Computed values

| crystal | space group | case | functional | remark | result | experiment |
|---|---|---|---|---|---|---|
| pyrite-type magnesium ditelluride | Pa-3 | +3% biaxial strain in (111), no Poisson relaxation | DFT-LDA | doubtful | electron effective mass 0.55 m_0 | - |
| MoS2Se2Ti | P3m1 | - | DFT-LDA | doubtful | density of electronic states g(E) within roughly 0.2 eV on either side of the Fermi level 0.231 states/eV per atom | - |
| FeMnAsCl | Pmm2 | - | DFT (PBEsol) | - | magnetization M 1.0 μB/atom | - |
| ordered Sc0.75Al0.25N | C2/m | biaxial ε_∥ = -0.8%, (001) plane | r2SCAN meta-GGA | - | energy difference ΔE with respect to the unstrained lattice 2.062 meV atom⁻¹; ⟨σ_∥⟩ (tension positive) -3.955 GPa | - |
| IrPd3Si4 | Pm | - | DFT (PBEsol) | doubtful: it includes the strain energy of another functional's geometry | enthalpy of formation -0.7 eV atom⁻¹ | - |
| zinc arsenide | Pn-3m | at a pressure of 4 GPa | DFT (PBE) | - | cell volume per atom 20 Å³/atom | Zn3As2 (Pn-3m) at ambient pressure: volume = 19.61 Å³/atom (diffraction) |
| ε-titanium hydride | - | biaxial ε_∥ = +1.6%, (001) plane | vdW-DF2 | without LO-TO splitting | highest phonon wavenumber at q = 0 (without LO–TO splitting) 1357 1/cm | - |
| CsLuS2 | P63/mmc | biaxial ε_∥ = +3%, (0001) plane | PET-OMAD-S+D3(BJ) (machine-learned potential) | - | cell volume per atom 27 Å³/atom | - |
| orthorhombic zinc germanium nitride | Pna21 | biaxial ε_∥ = +3%, (001) plane | revPBE | - | hole effective mass (harmonic mean over directions) 0.392 m_0 | - |
| O4SeV | P21/c | FM | DFT (PBE) | - | maximum local spin moment 1.129 μB | - |
| In5AlP6 | P3m1 | - | DFT (PBE) | - | calculated bandgap 0.7 eV | - |
| Ta3W4 | R3 | - | EAM (force field) | - | polycrystalline shear modulus in the Voigt-Reuss-Hill approximation 111.4 GPa; Hill-averaged Young's modulus 291.6 GPa; c11 410.5 GPa; c12 180.4 GPa; c13 171.1 GPa; c33 428.0 GPa | - |
| ordered MoSe1.75S0.25 | - | sheet, strained +2% along both in-plane axes | DFT (PBE) | doubtful | valence band maximum below the vacuum level 5.3 eV | - |
| Al8Cu4Th | I4/mmm | - | DFT (PBEsol) | - | cell volume per atom 15 Å³/atom | - |
| CsCl-type YZn | - | at a pressure of 6 GPa | DFT-LDA | - | calculated bandgap 0.0 eV | YZn (Pm-3m) at ambient pressure: band gap = 0 eV (a metal, no gap) |
| SnSi3C2Ge2 | Cmm2 | at 5 GPa | DFT (PBEsol) | - | density of electronic states g(E) within roughly 0.2 eV on either side of the Fermi level 0.205 states/eV per atom | - |
| Se | C2/m | - | r2SCAN meta-GGA | doubtful: the k-mesh, or the interpolation on it, may be too coarse | density of electronic states g(E) within roughly 0.2 eV on either side of the Fermi level 0.114 states/eV per atom | - |
| Ti4CN3 | Cmmm | +0.8% biaxial strain in the (010) plane | DFT (PBEsol) | - | lattice constant a 6.032 angstrom; lattice parameter b 8.432 angstrom; c-axis length 3.010 angstrom; mass per unit volume 5.325 g cm⁻³; mean nearest-neighbour distance 2.105 angstrom; shortest bond length from C to its first coordination sphere 2.094 angstrom | - |
| ordered GaP0.25As0.75 | Amm2 | - | PBEsol0 | - | calculated direct band gap 1.726 eV | GaP0.25As0.75 (alloy, F-43m): band gap = 1.72 eV (film, photoluminescence) |
| FeSSe | Pmn21 | biaxial ε_∥ = +2.4%, (100) plane | PET-OMAD-S (machine-learned potential) | - | energy difference ΔE with respect to the unstrained lattice 15.51 meV atom⁻¹; ⟨σ_∥⟩ (tension positive) 6.744 GPa | - |
| BiNbO6Sr2 | P4/mmm | - | r2SCAN meta-GGA | - | enthalpy of formation -2.5 eV atom⁻¹ | - |
| technetium dioxide | Fm-3m | - | optB86b-vdW | - | cell volume per atom 9 Å³/atom | - |
| cubic indium phosphide | F-43m | - | DFT-LDA | - | mass per unit volume 4.881 g cm⁻³; mean nearest-neighbour distance 2.525 angstrom; lattice constant a 5.832 angstrom; ⟨d⟩ from the In site to its 4 NNs 2.525 angstrom | density = 4.78 g/cm³ (zincblende), a = 5.868 Å (zincblende, 77 K) |
| Al2PAs | P3m1 | -1.6% uniaxial strain along [0001] | mBJ | - | calculated direct band gap 2.536 eV | - |
| FeNiPdPt | Pmmm | biaxial ε_∥ = +2%, (001) plane | DFT (PBE) | - | largest Pd–ligand distance in the first coordination shell 2.723 angstrom; strain component in the direction normal to (001) -2.286 % | - |
| Cd6S3SeTe2 | P3m1 | +0.75% strain applied along the [11-20] axis | DFT (PBEsol) | - | energy difference ΔE with respect to the unstrained lattice 0.108 meV atom⁻¹; uniaxial stress σ (positive in tension) 0.257 GPa | - |
| ordered Sn0.4Si0.6C | R3m | - | MACE-MPA-0 (machine-learned potential) | without LO-TO splitting | highest phonon wavenumber at q = 0 (without LO–TO splitting) 917 1/cm | - |
| Ba2O6ScTa | Pmm2 | +1.5% strain applied along the [100] axis | rSCAN | doubtful | hole effective mass (harmonic mean over directions) 1.644 m_0 | - |
| B3GaP4 | P-43m | - | GFN1-xTB (tight binding) | - | polycrystalline shear modulus in the Voigt-Reuss-Hill approximation 78.86 GPa; Hill-averaged Young's modulus 195.1 GPa; c11 209.8 GPa; c12 80.55 GPa; c44 90.09 GPa | - |
| Sr2Bi2O4BrCl | Amm2 | -2.25% biaxial strain in the (001) plane | DFT (PBE) | - | calculated bandgap 3.3 eV | - |
| SrPbRu2O6 | I-42m | +1% biaxial strain in the (001) plane, other dimensions held | MACE-MPA-0 (machine-learned potential) | - | energy difference ΔE with respect to the unstrained lattice 2.506 meV atom⁻¹; ⟨σ_∥⟩ (tension positive) 3.088 GPa | - |
| NbVC | P4/nmm | - | WC | - | density of electronic states g(E) within roughly 0.2 eV on either side of the Fermi level 0.450 states/eV per atom | - |